Computed values

We ran LDA on HfMn2 (space group #194) (biaxial ε∥ = +2%, (11-20) plane) and found that its cell volume per atom is 13.3 Å^3/atom. Measurements on unstrained HfMn2 (P63/mmc) find a volume of 14.79 Å³/atom (diffraction). We ran LDA on Ti2Pt2AlP (space group R3m) and found that its me* is 0.51 m_e. When hcp Al (space group P63/mmc) is calculated with PBE, the lattice parameter a is 2.857 Å, the c is 4.706 Å, the density is 2.695 g/cm3, the mean nearest-neighbour distance is 2.857 Å and the minimum Al–neighbor distance d_min is 2.857 Å. Experiment gives Al (cubic, Fm-3m) a density of 2.7 g/cm³ (293 K). We ran PBEsol on Y6ScInN8 (space group R-3m) (-1% biaxial strain in the (10-10) plane) and found that its strain energy per atom is 3.430 meV/atom and its ⟨σ∥⟩ (tension positive) is -3.922 GPa. We ran RPBE+D3 on GaP (gallium monophosphide) and found that its E_form is -0.44 eV atom⁻¹. Experiment gives it a formation enthalpy of -24 kcal/mol (298 K). When a sheet of C (+2.4% biaxial strain in its plane) is calculated with HSE06 (remark: doubtful), the work function is 4.50 eV. When beta-trisilicon tetranitride is calculated with vdW-DF-cx, the computed band-gap energy is 4.28 eV. Experimentally, Si3N4 (amorphous) has a band gap of 5.0 eV (approximate value). We ran PBE on CsMnP (space group #129) (ferromagnetic (110) planes stacked antiferromagnetically) and found that its net spin moment is 0.00 μB per atom. We ran r2SCAN on RbVCl3 (space group #194) (remark: without LO-TO splitting) and found that its maximum zone-center phonon frequency (no LO-TO splitting) is 334 cm⁻¹. When Ga2Al2GeO8 (space group #12) is calculated with PBEsol, the static dielectric constant ε0 is 9.9. We ran RPBE on fluorite CdF2 (space group Fm-3m) (remark: without LO-TO splitting) and found that its maximum zone-center phonon frequency (no LO-TO splitting) is 272 cm⁻¹. Experiment gives it a highest zone-centre phonon of 315 cm⁻¹ (300 K, Raman scattering). We ran PBEsol on Ti2CuZnSi4 (space group P-4m2) and found that its density is 5.161 g/cm3, its mean nearest-neighbour distance is 2.517 Å, its lattice parameter a is 3.563 Å, its c is 8.540 Å and its mean Ti-site bond distance (CN = 12) is 2.717 Å. When zinc-blende CdSe (space group F-43m) is calculated with PBE+D3(BJ), the cell volume per atom is 28.7 Å^3/atom. Experiment gives CdSe (P63mc) a volume of 28.05 Å³/atom (diffraction). When ZnGeCSe (space group #24) (biaxial ε∥ = +4.5%, (100) plane) is calculated with PBEsol, the strain energy per atom is 25.89 meV/atom and the ⟨σ∥⟩ (tension positive) is 5.491 GPa. When MgGa2P2 (space group R-3m) (on the lattice of MgGa2As2) is calculated with LDA, the computed band-gap energy is 0.00 eV. We ran PBEsol on beta-iron tetraphosphide (biaxial ε∥ = -3%, (001) plane) and found that its cell volume per atom is 13.5 Å^3/atom. In experiments on unstrained FeP4 (C2/c), the volume is 14.55 Å³/atom (diffraction). When MoSiC2 (space group P3m1) (+4.5% biaxial strain in the (11-20) plane, other dimensions held) is calculated with PET-MAD-S 1.6 (machine-learned potential), the strain energy per atom is 71.09 meV/atom and the ⟨σ∥⟩ (tension positive) is 20.31 GPa. When Mn2AlSb (space group #4) is calculated with PBE, the net spin moment is 1.05 μB per atom. When FeAs2S4 (space group #62) (under an applied pressure of 3 GPa) is calculated with r2SCAN (remark: doubtful), the computed band-gap energy is 0.78 eV. When Mn2NiCu (space group #160) is calculated with PET-OMat-S (machine-learned potential), the min. optical phonon freq. at Γ (imag. as negative) is 97.61 cm⁻¹. We ran LDA on ordered SnSSe0.75Te0.25 (space group #156) (under uniaxial strain of +2% in the [11-20] direction) and found that its computed band-gap energy is 0.00 eV. We ran PBE on V3Fe2CoSn3 (space group #190) and found that its cell volume per atom is 15.6 Å^3/atom. We ran TPSS on antiperovskite ZnCo3C and found that its net spin moment is 0.22 μB per atom. When CdGeP2 (cadmium germanium diphosphide) (space group #115) (under an applied pressure of 2 GPa) is calculated with PBE, the lattice parameter a is 3.896 Å, the c is 5.938 Å, the density is 4.551 g/cm3, the mean nearest-neighbour distance is 2.413 Å and the mean Ge-site bond distance (CN = 4) is 2.375 Å. Experiment gives CdGeP2 (chalcopyrite, I-42d) at ambient pressure a density of 4.48 g/cm³.